First-principles data

MgCd5S3Se3 (space group P3m1, #156) by r²SCAN → calculated smallest direct gap 1.273 eV
Sr2ZrTiO6 (space group Fm-3m), +1% uniaxial strain along [111] by PBEsol → energy relative to the unstrained cell 0.836 meV/atom, uniaxial stress, positive in tension 2.118 GPa
CaTiPd4P4 (space group C2/m, #12) by revTPSS → density of states within about 0.2 eV of the Fermi level 0.448 states/eV per atom
Ge2BiGaTe5 (space group P3m1, #156), -4.5% (0001) biaxial strain, out-of-plane dimension fixed by rev-vdW-DF2 → energy relative to the unstrained cell 37.36 meV/atom, mean in-plane stress, positive in tension -4.800 GPa
YGaAlN3 (space group Cm, #8) by MACE-MPA-0 (machine-learned potential) → formation energy -1.2 eV per atom
Ta5TiC2N4 (space group Cm) by PBE → density of states within about 0.4 eV of the Fermi level 0.339 states/eV per atom
PbGe9 (space group R3m) by SevenNet-0 (machine-learned potential) (remark: without LO-TO splitting) → highest zone-center phonon 207 cm⁻¹
Ge7C (space group P3m1) by PBE → shear modulus (Hill average) 46.37 GPa, Young's modulus (Hill average) 113.5 GPa, elastic constant C11 128.2 GPa, elastic constant C12 45.20 GPa, elastic constant C13 25.07 GPa, elastic constant C33 171.2 GPa
CaMoO3 (space group Cmcm, #63) by PBEsol → longest distance from Ca to its first shell of neighbours 2.523 Å
In2Ga2P3As (space group R3m, #160) by PBEsol → lattice constant a 4.033 Å, lattice constant c 39.80 Å, density 4.771 g/cm³, mean distance to the nearest neighbour 2.436 Å, shortest distance from As to its first shell of neighbours 2.437 Å, longest distance from As to its first shell of neighbours 2.554 Å
Ag (space group P6/mmm) by PBE → lowest optical phonon at the zone centre (negative if imaginary) -50.84 cm⁻¹
NaLiTaNbO6 (space group R3, #146) by PBEsol → elastic Debye temperature 493.0 K
TaWS2Se2, free-standing 2D crystal by PBEsol → mean distance to the nearest neighbour 2.457 Å, height between the outermost atoms 3.237 Å, lattice constant a 3.295 Å, lattice constant b 5.718 Å, mean distance from the Ta site to its 6 nearest neighbours 2.506 Å
In2AlGaO6 (space group R3, #146), shear strain of +0.75% between the [1-100] and [0001] directions by PBEsol (remark: doubtful) → hole mass (harmonic mean over directions) 1.664 m_e
ZnAl2ZrN4 (space group Pm, #6) by r²SCAN → calculated band gap 2.9 eV
Sn3SiTe8 (space group P-3m1, #164) by LDA (VWN) → density of states within about 0.4 eV of the Fermi level 0.554 states/eV per atom
AgCrSSe (space group R3m) by PBE → volume 19 Å³ per atom
SnSi7C8 (space group R3m, #160), +1% biaxial strain parallel to (0001) by PBE+D3 → hole mass (harmonic mean over directions) 0.624 m_e
LiMoN2 (space group R3m, #160), -1% biaxial strain parallel to (10-10) by PBE → strain normal to the (10-10) plane 0.422 %
Ge2Si (space group I4/mmm) by PBE → calculated band gap 0.0 eV
PtIr3GeSi3 (space group Pm, #6), [010] axis strained uniaxially by +2.4% by r²SCAN → calculated band gap 0.0 eV
monteponite (cadmium monoxide) by r2SCAN+D3(BJ) → volume 13 Å³ per atom; vs observed: volume = 12.95 Å³/atom (diffraction)
Ni8GeSi7 (space group Cm), -1.6% biaxial strain in the (001) plane by PET-OMAD-S (machine-learned potential) → energy relative to the unstrained cell 3.946 meV/atom, mean in-plane stress, positive in tension -3.396 GPa
zinc tin nitride (space group P3m1, #156) by B3LYP (remark: doubtful: the k-mesh, or the interpolation on it, may be too coarse) → calculated smallest direct gap 0.343 eV